First-principles data

We ran PBE on cubic V6RuGe (Pm-3) and found that its crystal density is 7.317 g/cm3, its average nearest-neighbor distance is 2.439 Å, its a-axis lattice constant is 4.774 Å and its mean Ru-site bond distance (CN = 12) is 2.663 Å.
We ran r2SCAN on trigonal GeV4C4Sn (P3m1) and found that its crystal density is 5.453 g/cm3, its average nearest-neighbor distance is 2.030 Å, its a-axis lattice constant is 3.354 Å, its cell length c is 13.85 Å and its mean radius of the first coordination shell around the vanadium site is 1.959 Å.
We ran PBEsol on rhombohedral CdZnTe2 (R3m) and found that its crystal density is 5.846 g/cm3, its average nearest-neighbor distance is 2.670 Å, its a-axis lattice constant is 4.421 Å, its cell length c is 21.80 Å and its closest interatomic contact involving cadmium is 2.764 Å.
We ran PBEsol on TiO2-II (Pbcn) and found that its crystal density is 4.349 g/cm3, its average nearest-neighbor distance is 1.871 Å, its a-axis lattice constant is 4.541 Å, its unit-cell parameter b is 5.498 Å, its cell length c is 4.886 Å and its mean Ti-site bond distance (CN = 7) is 2.130 Å. In experiments on it, the density is 4.33 g/cm³ (columbite TiO2-II) and a = 4.531, b = 5.501, c = 4.906 Å (powder, on the paper's own axes).
When rock-salt InN (+2.4% equibiaxial strain in (001)) is calculated with PBEsol, the crystal density is 8.333 g/cm3, the average nearest-neighbor distance is 2.274 Å, the shortest In nearest-neighbour distance is 2.274 Å, the distance from indium to the furthest atom in its first coordination sphere is 2.376 Å and the perpendicular strain ε⊥ along the (001) normal is -1.994 %. As measured, unstrained InN (wurtzite, P63mc) has a density of 6.88 g/cm³ (300 K).
We ran PBEsol on cubic Li3Ga (Fm-3m) and found that its crystal density is 2.422 g/cm3.
When orthorhombic CrVO4 (Cmcm) is calculated with PBE, the crystal density is 3.894 g/cm3, the average nearest-neighbor distance is 1.763 Å, the a-axis lattice constant is 5.584 Å, the unit-cell parameter b is 8.356 Å, the cell length c is 6.103 Å and the closest interatomic contact involving chromium is 1.949 Å. Experiment gives it a = 5.568, b = 8.208, c = 5.977 Å (diffraction, on the paper's own axes).
We ran rev-vdW-DF2 on rhombohedral CrVCl6 (R3) and found that its crystal density is 3.009 g/cm3, its average nearest-neighbor distance is 2.346 Å, its a-axis lattice constant is 5.928 Å, its cell length c is 17.18 Å and its mean V-site bond distance (CN = 6) is 2.368 Å.
When trigonal TaCr4CN4 (P3m1) is calculated with PBE, the crystal density is 8.662 g/cm3, the average nearest-neighbor distance is 2.058 Å, the a-axis lattice constant is 2.762 Å, the cell length c is 13.26 Å and the mean Cr-site bond distance (CN = 6) is 2.048 Å.
When tetragonal LiMg6AlO8 (P4/mmm) is calculated with PBE, the crystal density is 3.437 g/cm3, the average nearest-neighbor distance is 2.024 Å, the a-axis lattice constant is 4.188 Å, the cell length c is 8.479 Å and the mean Al-site bond distance (CN = 6) is 2.010 Å.
When cubic KNaVF6 (F-43m) (-2% equibiaxial strain in (001)) is calculated with PBEsol, the crystal density is 2.795 g/cm3, the average nearest-neighbor distance is 1.997 Å, the shortest Na nearest-neighbour distance is 2.188 Å, the distance from sodium to the furthest atom in its first coordination sphere is 2.293 Å and the perpendicular strain ε⊥ along the (001) normal is 0.962 %.
When tetragonal Li4PH (I41/a) is calculated with PBE, the crystal density is 1.163 g/cm3, the average nearest-neighbor distance is 1.985 Å, the a-axis lattice constant is 5.306 Å, the cell length c is 12.12 Å and the mean P-site bond distance (CN = 8) is 2.478 Å.
We ran r2SCAN on cubic Au2Pb (Fd-3m) (+3.6% equibiaxial strain in (110)) and found that its crystal density is 14.87 g/cm3, its average nearest-neighbor distance is 2.962 Å, its shortest Au nearest-neighbour distance is 2.732 Å, its distance from gold to the furthest atom in its first coordination sphere is 2.947 Å and its perpendicular strain ε⊥ along the (110) normal is -3.969 %.
We ran PBE+D3(BJ) on tetragonal CaZrO2I2 (P4mm) and found that its crystal density is 5.255 g/cm3, its average nearest-neighbor distance is 2.522 Å, its a-axis lattice constant is 3.806 Å, its cell length c is 9.098 Å and its mean Ca-site bond distance (CN = 4) is 2.362 Å.
We ran PBEsol on monoclinic Sc2O3 (C2/m) and found that its crystal density is 3.842 g/cm3, its average nearest-neighbor distance is 2.028 Å, its a-axis lattice constant is 11.81 Å, its unit-cell parameter b is 3.142 Å, its cell length c is 6.728 Å and its cell angle beta (conventional cell) is 107.4 °. When Sc2O3 (cubic, Ia-3) is measured, the density is 3860 kg/m³.
When Al2Te3 (P61) is calculated with PBE, the crystal density is 4.404 g/cm3, the average nearest-neighbor distance is 2.636 Å, the a-axis lattice constant is 7.501 Å, the cell length c is 20.28 Å and the mean Te-site bond distance (CN = 3) is 2.731 Å. Measurements on Al2Te3 (defect wurtzite) find a density of 4.5 g/cm³.
We ran PBE on In2GaAs3 (P3m1) (P3m1 order with 17% unlike pairs) and found that its crystal density is 5.235 g/cm3, its average nearest-neighbor distance is 2.593 Å, its a-axis lattice constant is 4.263 Å and its cell length c is 21.12 Å.
When monoclinic HfGeSi4N8 (Pm) is calculated with PBE, the crystal density is 4.705 g/cm3, the average nearest-neighbor distance is 1.771 Å, the a-axis lattice constant is 7.921 Å, the unit-cell parameter b is 3.031 Å, the cell length c is 7.950 Å and the cell angle beta (conventional cell) is 118.4 °.
When monoclinic YScGa6N8 (C2/m) is calculated with r2SCAN, the crystal density is 6.561 g/cm3, the average nearest-neighbor distance is 2.050 Å, the a-axis lattice constant is 9.478 Å, the unit-cell parameter b is 4.493 Å, the cell length c is 8.943 Å and the cell angle beta (conventional cell) is 118.0 °.
When RuNiAl2 (Fm-3m) is calculated with PBE, the crystal density is 6.922 g/cm3, the average nearest-neighbor distance is 2.554 Å, the a-axis lattice constant is 5.897 Å and the mean Ni-site bond distance (CN = 8) is 2.554 Å.
We ran PBEsol on elpasolite Cs2KScCl6 (Fm-3m) and found that its crystal density is 2.952 g/cm3, its average nearest-neighbor distance is 2.788 Å, its a-axis lattice constant is 10.82 Å and its mean Sc-site bond distance (CN = 6) is 2.468 Å. Experimentally, it has a = 10.88 Å (elpasolite (cubic K2NaAlF6 type), powder X-ray diffraction).
When rhombohedral CoAl (R-3m) is calculated with PBEsol, the crystal density is 5.971 g/cm3, the average nearest-neighbor distance is 2.466 Å, the a-axis lattice constant is 2.680 Å, the cell length c is 11.53 Å and the closest interatomic contact involving cobalt is 2.466 Å. Experiment gives CoAl (Pm-3m) a density of 6.1 g/cm³.
We ran PBEsol on M'-type LuTaO4 and found that its crystal density is 9.851 g/cm3, its average nearest-neighbor distance is 1.971 Å, its a-axis lattice constant is 5.057 Å, its unit-cell parameter b is 5.386 Å, its cell length c is 5.230 Å and its cell angle beta (conventional cell) is 96.40 °. Experimentally, it has a = 5.237, b = 5.424, c = 5.058 Å (M'-type fergusonite, P2/a, ceramic, P2/a setting, powder XRD, on the paper's own axes). Experimentally, LuTaO4 (phase not stated) has a density of 9.75 g/cm³.
We ran r2SCAN on hexagonal CdTe and found that its crystal density is 5.647 g/cm3, its average nearest-neighbor distance is 2.839 Å, its a-axis lattice constant is 4.632 Å, its cell length c is 7.597 Å and its mean Te-site bond distance (CN = 4) is 2.841 Å. Measurements on it find a density of 5.9 g/cm³ (wurtzite, 300 K) and a = 4.57, c = 7.47 Å.